LiV$_{2}$Mo$_{2}$O$_{8}$(AsO$_{4}$) in P2$_{1}$/c, #14 was studied in r2SCAN+rVV10, where its volume equals 14 Å³/atom.
Within DFT-PBEsol, Nb$_{2}$VC$_{3}$ in P4/nmm, #129 is found to have a volume of 10 Å³/atom.
Within DFT-r2SCAN, Ba2PtO2 in I4/mmm is found to have a volume of 20 Å³/atom.
Mg$_{38}$GeO$_{40}$ in Cmmm, #65 was studied in DFT-HSE06, where its volume equals 9 Å³/atom.
ScZr$_{2}$TaSnC$_{3}$ in P6$_{3}$mc, #186 was studied in DFT-r2SCAN, where its volume equals 15 Å³/atom.
Within r2SCAN+rVV10, MgAlSbTe in P3m1 is found to have a volume of 31 Å³/atom.
Within DFT-r2SCAN, Sr$_{7}$Ru$_{2}$O$_{12}$ in P2$_{1}$2$_{1}$2, #18 is found to have a volume of 15 Å³/atom.
Within DFT-r2SCAN, MnRh2ZnSb in P3m1 is found to have a volume of 17 Å³/atom.
Li4CdGe2Te2Se5 in Cc was studied in r2SCAN+rVV10, where its volume equals 26 Å³/atom.
Nd$_{2}$CoO$_{4}$ in I4/mmm, #139 was studied in DFT-HSE06, where its volume equals 14 Å³/atom.
SrCu$_{2}$GeS$_{4}$ in P3$_{1}$21, #152 was studied in DFT-HSE06, where its volume equals 21 Å³/atom. Experimentally, SrCu2GeS4 (P32) has a volume of 20.81 Å³/atom (diffraction).
Within DFT-r2SCAN, CaPtSiO5 in C2/c is found to have a volume of 12 Å³/atom.